At the r²SCAN level, HfFeCo2 [P4/mmm] shows a bulk modulus of 167 GPa.
At the HSE06 level, Ca9Si4O16(O2) [P21/c, #14] shows a calculated least direct gap of 4.31 eV, a density of 2.85 g/cm³ and an energy above competing phases of 62 meV/atom.
At the r²SCAN+rVV10 level, dysprosium fluorosulfide [P4/nmm, #129] shows a bulk modulus of 123 GPa.
At the r²SCAN level, Co8Rh [I4/mmm, #139] shows a bulk modulus of 210 GPa.
Measurements on K2GeAs2 (Ibam) find a volume of 30.58 Å³/atom (diffraction). According to rev-vdW-DF2, K2GeAs2 [Ibam] has a volume of 30.6 Å³/atom.
At the r²SCAN level, AlRhO3 [R3c] shows a calculated least direct gap of 2.20 eV.
At the HSE06 level, Tm2O2(CN2) [P-3m1, #164] (remark: 4f levels left out) shows a calculated band gap of 5.29 eV.
At the HSE06 level, Ba2YInO5 [Ima2, #46] shows a calculated least direct gap of 3.37 eV.